According to r2SCAN, monoclinic palladium tin telluride Pd$_8$SnTe$_2$ (#12) has a calculated E$_g$ (with SOC) of 0.00 eV.

At the r2SCAN level, FePd6Bi (Fm-3m) shows a calculated E$_g$ (with SOC) of 0.00 eV.

At the r2SCAN level, tetragonal Sr$_2$Pt$_4$AgGa$_3$ intermetallic (#115) shows a calculated E$_g$ (with SOC) of 0.00 eV.

According to HSE06, hexagonal bismuth niobium telluride BiNb$_3$Te$_3$ (#176) has a calculated E$_g$ (with SOC) of 0.00 eV.

According to HSE06, YIn3Te4 (R-3m) has a calculated E$_g$ (with SOC) of 0.00 eV.

At the HSE06 level, monoclinic BaSn$_2$Bi intermetallic (#8) shows a calculated E$_g$ (with SOC) of 0.00 eV.

According to r2SCAN+rVV10, Y3SbS (Pnma) has a calculated E$_g$ (with SOC) of 0.00 eV.

According to r2SCAN+rVV10, orthorhombic potassium bismuth chloride KBi$_2$Cl$_8$ (#65) has a calculated E$_g$ (with SOC) of 0.00 eV.

At the r2SCAN+rVV10 level, Cs2BaZnBi2 (Pmc21) shows a calculated E$_g$ (with SOC) of 0.00 eV.

According to HSE06, monoclinic ordered RhSb$_{0.5}$As$_{0.5}$ (#11) has a calculated E$_g$ (with SOC) of 0.00 eV.

At the HSE06 level, orthorhombic barium bismuth oxide Ba$_6$Bi$_6$O$_{17}$ (#71) shows a calculated E$_g$ (with SOC) of 0.00 eV.

According to r2SCAN+rVV10, trigonal gadolinium rhodium iodide GdRhI (#164) has a calculated E$_g$ (with SOC) of 0.00 eV.

According to r2SCAN, NiPtZnAl (P4mm) has a calculated E$_g$ (with SOC) of 0.00 eV.

According to r2SCAN, SrAu11Sn (C2/m) has a calculated E$_g$ (with SOC) of 0.00 eV.

At the r2SCAN+rVV10 level, tetragonal scandium zirconium telluride ScZrTe$_2$ (#99) shows a calculated E$_g$ (with SOC) of 0.00 eV.

According to r2SCAN+rVV10, tetragonal barium platinum antimonide BaPtSb (#109) has a calculated E$_g$ (with SOC) of 0.00 eV. As measured, BaPtSb (P-6m2) has a band gap of 0 eV (a metal, no gap).

At the r2SCAN level, orthorhombic MgAu$_3$ intermetallic (#63) shows a calculated E$_g$ (with SOC) of 0.00 eV.

According to HSE06, cubic barium lanthanum bismuth oxide Ba$_4$LaBi$_3$O$_{12}$ (#229) has a calculated E$_g$ (with SOC) of 0.00 eV.

According to r2SCAN, WMnRh6 (P4/mmm) has a calculated E$_g$ (with SOC) of 0.00 eV.

According to HSE06, tetragonal yttrium gold selenide Y$_5$AuSe$_4$ (#87) has a calculated E$_g$ (with SOC) of 0.00 eV.

At the r2SCAN level, orthorhombic barium rhodium iridium nitride Ba$_2$RhIrN$_2$ (#47) shows a calculated E$_g$ (with SOC) of 0.00 eV.

According to HSE06, SrMgSn2 (Pnma) has a calculated E$_g$ (with SOC) of 0.00 eV.

At the HSE06 level, cubic rubidium uranium tin oxide Rb$_4$U$_3$SnO$_{12}$ (#229) shows a calculated E$_g$ (with SOC) of 2.14 eV.

At the r2SCAN level, tetragonal barium gold indium germanide BaAuInGe$_2$ (#107) shows a calculated E$_g$ (with SOC) of 0.00 eV.

According to r2SCAN, orthorhombic La$_4$PtCu$_3$ intermetallic (#25) has a calculated E$_g$ (with SOC) of 0.00 eV.

According to r2SCAN, tetragonal strontium rhodium iridium arsenide Sr$_2$Rh$_3$IrAs$_4$ (#115) has a calculated E$_g$ (with SOC) of 0.00 eV.

At the HSE06 level, Sn2SeS (R-3m) shows a calculated E$_g$ (with SOC) of 0.18 eV.

According to r2SCAN+rVV10, monoclinic thallium scandium protactinium telluride Tl$_3$Sc$_2$PaTe$_6$ (#12) has a calculated E$_g$ (with SOC) of 0.00 eV.

At the HSE06 level, Sn5Se4S (C2/m) shows a calculated E$_g$ (with SOC) of 0.18 eV.

According to r2SCAN+rVV10, triclinic Re$_2$OBr$_8$ (#2) has a calculated E$_g$ (with SOC) of 0.13 eV.

According to r2SCAN, NpOsSi (Pnma) has a calculated E$_g$ (with SOC) of 0.00 eV.

According to HSE06, orthorhombic silver telluride Ag$_2$Te$_3$ (#71) has a calculated E$_g$ (with SOC) of 0.00 eV.